First-principles data

Formula	Symmetry	System	Theory	Remark	Volume V from the PBE functional revised for solids (PBEsol) [Å3/atom]	PBEsol formation energy [eV atom⁻¹]	lab value
Sr2LuSbO6	Fm-3m	compare: structure	GGA-PBEsol	-	13.87	-2.718	-
SrSe7O15	Pm	compare: mixture	GGA-PBEsol	-	16.05	-0.976	-
IrAl3	P63/mmc	compare: elements	GGA-PBEsol	-	15.25	-0.647	-
CsRb4F5	C2/m	compare: mixture	GGA-PBEsol	-	25.24	-2.622	-
TlBCl4	P-1	compare: structure	GGA-PBEsol	-	28.85	-0.966	-
ThRu3Si2	P6/mmm	compare: mixture	GGA-PBEsol	-	16.08	-0.750	-
NaLuS2	R-3m	compare: mixture	GGA-PBEsol	-	21.13	-1.853	volume = 21.49 Å³/atom (293 K, diffraction)
Ta7Ni7B2P5	Amm2	compare: mixture	GGA-PBEsol	-	12.11	-0.793	-
SmMnB2	Pnma	compare: mixture	GGA-PBEsol	4f levels left out	11.73	-0.371	-
cubic K2SiH6	-	compare: mixture	GGA-PBEsol	-	12.53	-0.215	-
Hf3Zr2BSb3	P6_3/mcm	compare: elements	GGA-PBEsol	-	19.14	-0.764	-
CsRbO	F-43m	compare: mixture	GGA-PBEsol	-	27.11	-0.969	-